Simulation summary

[GGA-PBEsol] MoSi2-type Hf2Cu (I4/mmm, No. 139): E_form = -0.2 eV/atom
[LDA] BaCu2GeS4 (P3_121, No. 152): atomic volume = 20 Å3/atom; vs measured: BaCu2GeS4 (P31): volume = 21.65 Å³/atom (diffraction)
[GGA-PBEsol] 1T-ZrS2: unit-cell parameter a = 3.629 Å, unit-cell edge length c = 5.887 Å; vs measured: a = 3.661 Å (CdI2 type)
[rev-vdW-DF2] full-Heusler Ru2MnSi: unit-cell parameter a = 5.885 Å; vs measured: a = 5.887 Å (powder)
[RPBE] transjordanite (Ni2P): atomic volume = 11 Å3/atom; vs measured: volume = 11.17 Å³/atom (diffraction)
[HSE06+D3] layered LiCoO2: C33 = 268 GPa, C44 = 79.0 GPa, C66 = 164 GPa
[PBE0] double perovskite Ba2EuSbO6: ion-clamped dielectric constant = 3.87
[MS2] Nb3Ir (Pm-3n): sound velocity, longitudinal = 5.77 km/s, transverse sound velocity = 3.09 km/s, Debye temperature (ΘD) = 397 K; vs measured: Debye temperature = 409 K (polycrystal, calorimetric, low-temperature specific heat)
[vdW-DF-cx] calcite-type FeBO3: Fe spin moment = 3.67 Bohr magnetons; vs measured: ordered moment = 4.7 μB (for Fe, 77 K)
[HSEsol] double perovskite Ba2MgWO6 (Fm-3m) (remark: without LO-TO splitting): maximum zone-center phonon frequency (no LO-TO splitting) = 850 cm^-1; vs measured: highest zone-centre phonon = 812 cm⁻¹ (powder, Raman)
[HSE06] thenardite (Na2SO4): static dielectric constant κ = 6; vs measured: static permittivity = 7.9 (298 K)
[DD-r²SCANH with spin-orbit coupling] K3Nb2AsSe11 (Cc, No. 9), on the r2SCAN+rVV10 structure: calculated E_gap = 2.1 eV